Computed values

Crystal, Space group, Case, Functional, Remark, Result, experiment
MgCd₂S₃, I4̄m2, +1.5% axial strain along [001] at fixed cross-section, DFT-PBEsol, -, E(ε) − E(0) 0.921 meV atom⁻¹; uniaxial tensile stress (negative in compression) 1.055 GPa, -
AgZnGaS3, Cm, -, sX-LDA, -, theoretical VBM–CBM gap 1.60 eV, -
GaAl₆As₇, R3m, -, DFT (LDA), -, E_form -0.47 eV atom⁻¹, -
SrCa₂Te₃, P3̄m1, -, DFT-PBEsol, -, C13 27.37 GPa; C33 62.01 GPa; C44 31.74 GPa; polycrystalline Poisson's ratio ν (Hill average) 0.244; isotropic aggregate VP 3.905 km s⁻¹; polycrystalline transverse sound velocity 2.272 km s⁻¹, -
TiBr₂Cl, P1, -, HSE06+D3(BJ), -, E_form -1.75 eV atom⁻¹, -
Zn₂Si₂P₃Sb, C2, -, SevenNet-l3i5 (machine-learned potential), -, softest optical mode frequency at q = 0 (negative if unstable) 83.46 cm-1, -
W3Mo, Fm-3m, -, DFT-r2SCAN, -, electron-phonon coupling constant λ 0.286; electronic mean free path at T = 300 K 15.79 nm, -
Au₅InSb, P4/mmm, in the Pd₅InSb lattice, DFT-HSE06, -, theoretical VBM–CBM gap 0.00 eV, -
ZrNbSn, I4/mmm, "+3% equibiaxial strain in (110), other strain components zero", DFT-r2SCAN, -, theoretical VBM–CBM gap 0.00 eV, -
ZrMoN, P4/nmm, pressure: 8 GPa, DFT-HSE06, without LO-TO splitting, top zone-centre optical mode 599 cm-1, -
Al₄P₃As, R3̄m, -, DFT-HSE06, -, softest optical mode frequency at q = 0 (negative if unstable) 83.31 cm-1, -
Ge₇Si₃, R3m, -, DFT-PBEsol, without LO-TO splitting, top zone-centre optical mode 464 cm-1, -
WSe₃, Pm3̄m, +2.4% equibiaxial strain in (001), SOGGA11, doubtful, E(ε) − E(0) 17.22 meV atom⁻¹, -
MgHg₅S₂Te₄, P3m1, pressure: 6 GPa, WC, -, theoretical VBM–CBM gap 0.00 eV, -
Ba2CuAgCd2S5, Cm, -, AM05, -, effective mass of electrons 0.22 mₑ, -
AgSb, I41/amd, -, DFT (LDA), -, density of electronic states g(E) within roughly 0.2 eV on either side of the Fermi level 0.455 states/eV per atom, -
ZnAl2HfN4, I-42m, -, PET-MAD-S 1.6 (machine-learned potential), -, shear modulus (VRH average) 84.65 GPa; modulus of elasticity (Hill average) 219.2 GPa; C11 235.2 GPa; C12 144.6 GPa; C13 144.2 GPa; C33 272.4 GPa, -
Be₄Se₃O, P4̄3m, -, MACE-MPA-0 (machine-learned potential), -, E_form -1.08 eV atom⁻¹, -
TiRuRhIn, F-43m, -, DFT-HSE06, -, theoretical VBM–CBM gap 0.00 eV, -
CuAgSi2N2O2, Pm, -, DFT-PBEsol, -, cell volume per atom 13.0 Å3/atom, -
wurtzite-stannite MgCu₂SiS₄, -, +1.5% equibiaxial strain in (001), r2SCAN0, -, theoretical minimum direct band gap 3.986 eV, "unstrained MgCu2SiS4 (Pmn21): band gap = 3.2 eV (powder, UV/Vis/NIR diffuse reflectance)"
TiPdB, P3̄m1, -, DFT-r2SCAN, -, density of electronic states g(E) within roughly 0.2 eV on either side of the Fermi level 0.369 states/eV per atom; direction-averaged Drude plasma frequency 5.119 eV; intraband plasma frequency ωp (E ∥ ab) 6.130 eV; c-axis Drude plasma frequency 1.854 eV; directionally averaged resistivity–mean free path product 11.27 10⁻¹⁶ Ω m²; basal-plane ρλ 7.892 10⁻¹⁶ Ω m², -
Ba₂Cu₂STeSe, Cm, +1% equibiaxial strain in (001), DFT-PBEsol, -, softest optical mode frequency at q = 0 (negative if unstable) 45.69 cm-1, -
InGa2Al2P5, I-4m2, -, DFT-PBEsol, -, E_form -0.42 eV atom⁻¹, -
Ca₂Zn₂SiAl, P6̄m2, -, DFT-PBEsol, -, cell volume per atom 20.7 Å3/atom, -
V₃GaO₆, R3, in the ScV₃O₆ lattice, HISS, doubtful, theoretical VBM–CBM gap 3.47 eV, -
Ca₂CuNi₂, Immm, -, DFT-PBEsol, -, K0 72 GPa, -
Si₅Sn, P3m1, -, DFT (LDA), -, shear modulus (VRH average) 51.59 GPa; modulus of elasticity (Hill average) 128.3 GPa; C11 154.5 GPa; C12 52.36 GPa; C13 39.91 GPa; C33 176.8 GPa, -
SnGeSTe, Pm, -, DFT-PBEsol, -, E_form -0.19 eV atom⁻¹, -
La₂GaSi₂, Immm, -, DFT-r2SCAN, -, electron-phonon coupling constant λ 0.735; electronic mean free path at T = 300 K 3.374 nm, -
HfTiS₄, Imma, -, DFT-HSE06, doubtful: it includes the strain energy of another functional's geometry, mixing energy relative to TiS₂ and HfS₂ in the Fd3̄m structure 11.02 meV atom⁻¹, -
TiAu₂, I4/mmm, -, TM, -, E_form -0.42 eV atom⁻¹, -